Computed values

According to evGW0@r²SCAN, Mo<sub>3</sub>S<sub>3</sub>Se<sub>2</sub>Te in No. 8 has a calculated electronic band gap of 1.25 eV.

At the r²SCAN level, RuRh<sub>3</sub> in No. 65 shows a calculated electronic band gap of 0.00 eV.

According to r²SCAN, BeZn3Te4 in P-4m2 (+2.4% biaxial strain in the (100) plane) has a calculated electronic band gap of 1.85 eV.

According to HSE06, MgAl<sub>2</sub>Se<sub>4</sub> in No. 111 has a calculated electronic band gap of 3.07 eV.

According to vdW-DF-cx, Ti2ZrS4Se2 in P3m1 has a calculated electronic band gap of 0.00 eV.

At the HSE06 level, SrSn<sub>3</sub>Se<sub>4</sub> in No. 65 (in the CaSn<sub>3</sub>Se<sub>4</sub> lattice) shows a calculated electronic band gap of 0.00 eV.

At the M06-SX level, BeZnSn<sub>2</sub>N<sub>4</sub> in No. 82 shows a calculated electronic band gap of 2.07 eV.

According to LC-ωPBE, Ge6SSeTe4 in No. 156 (-1% (0001) biaxial strain) has a calculated electronic band gap of 3.61 eV.

According to evGW0@r²SCAN, Sr<sub>2</sub>Ta<sub>2</sub>O<sub>7</sub> in No. 63 (sheared by +2.25% between the [100] and [001] axes) has a calculated electronic band gap of 5.02 eV. Experiment gives unstrained Sr2Ta2O7 (Cmcm) a band gap of 4.6 eV (powder).

At the r²SCAN level, SrPbF6 in R-3 shows a calculated electronic band gap of 3.74 eV.

According to HSE06, MgLu<sub>2</sub>HfO<sub>6</sub> in No. 146 has a calculated electronic band gap of 6.34 eV.

At the AM05 level, V<sub>2</sub>CuSi in No. 123 shows a calculated electronic band gap of 0.00 eV.

At the r²SCAN level, SrSnSSe in No. 25 shows a calculated electronic band gap of 0.50 eV.

According to HISS, SnGe<sub>6</sub>Si in No. 156 has a calculated electronic band gap of 0.29 eV.

At the GLLB-SC level, MgCN2 in R-3m (+0.75% biaxial strain in the (0001) plane) shows a calculated electronic band gap of 6.42 eV.

At the r²SCAN+rVV10 level, CaWO<sub>4</sub> in No. 13 shows a calculated electronic band gap of 3.86 eV.

According to HSE06, alpha-AgAlO<sub>2</sub> (-2.25% axial strain along [1-100] at fixed cross-section) has a calculated electronic band gap of 2.76 eV. Experimentally, unstrained AgAlO2 (3-layer polytype, R-3m) has a band gap of 3.2 eV (powder, diffuse reflectance).

According to B1WC, KAlSbH in No. 160 has a calculated electronic band gap of 2.56 eV.

At the PBEsol level, InScO<sub>3</sub> in No. 194 (in the InGaO<sub>3</sub> lattice) shows a calculated electronic band gap of 2.92 eV.

At the HISS level, HfCu4Zn in F-43m shows a calculated electronic band gap of 0.00 eV.

According to MS0, NaCaSb in No. 216 has a calculated electronic band gap of 2.02 eV.

At the HSE06 level, Lu<sub>10</sub>CuAu in No. 139 (+2.4% axial strain along [001] at fixed cross-section) shows a calculated electronic band gap of 0.00 eV.

According to HISS+SOC, Sn<sub>5</sub>S<sub>2</sub>Se<sub>3</sub> in No. 166 (in the Pb<sub>5</sub>S<sub>2</sub>Se<sub>3</sub> lattice) (remark: doubtful: so small a gap may close between the k-points) has a calculated electronic band gap of 0.05 eV.

At the HSE06 level, In2Al2PAs3 in R3m shows a calculated electronic band gap of 1.51 eV.